DFT results

SevenNet-0 (machine-learned potential) run on YGa3N4 in Pm-3m, on the lattice of ScGa3N4 finished: B0 = 339 GPa
HSE06@PBE run on Ca2ZrSnO6 in P4/mmm finished: computed Eg = 4.5 eV
RPBE run on hcp Mg in P6₃/mmc, P = 0.5 GPa finished: volume per atom = 23 Å³/atom [expt.: Mg (P63/mmc) at ambient pressure: volume 23.24 Å³/atom (diffraction)]
LAK run on tetragonal Li₂Fe₂PAs in P4mm, opposite spins on successive (001) layers (remark: doubtful: it includes the strain energy of another functional's geometry) finished: energy relative to the ferromagnetically initialized state = 3.49 meV per Fe atom
MACE-MPA-0 (machine-learned potential) run on HfGe2N4 in Pm finished: volume per atom = 14 Å³/atom
MACE-MPA-0 (machine-learned potential) run on monoclinic ordered Sn₀.₅Si₂.₅C in Cm, (001) in-plane biaxial strain of -3% finished: volume per atom = 16 Å³/atom
GGA-PBEsol run on orthorhombic InGaAsSb in Pmm2, (001) in-plane biaxial strain of +1.5% finished: lowest Γ-point phonon frequency excluding acoustic modes (imaginary reported as negative) = 47.01 cm-1
PBE+U run on monoclinic Bi₂Mn₂Fe₂O₉ in P2₁/c finished: volume per atom = 14 Å³/atom
PBE+U run on double perovskite Bi₂CrFeO₆ finished: highest spin moment of any atom = 4.280 Bohr magnetons
LDA run on Mo2GeSi3 in Amm2 finished: near-Fermi-level density of states (DOS, window half-width ≈ 0.2 eV) = 0.098 states/eV per atom
GGA-PBE run on rhombohedral InAuSb₂ in R3m finished: elastic stiffness coefficient c13 = 40.27 GPa, elastic stiffness coefficient c33 = 52.84 GPa, elastic stiffness coefficient c44 = 2.00 GPa, VRH Poisson's ratio = 0.462, vL (polycrystal) = 2.683 km/s, polycrystalline transverse sound velocity = 0.714 km/s
GGA-PBEsol run on BaSc2SnO6 in R32 finished: ρ_calc = 5.529 g/cm³, average nearest-neighbor distance ⟨dNN⟩ = 2.050 Å, lattice parameter along the a axis = 5.670 Å, cell length c = 14.30 Å, average Sc-site bond length (6 nearest neighbors) = 2.120 Å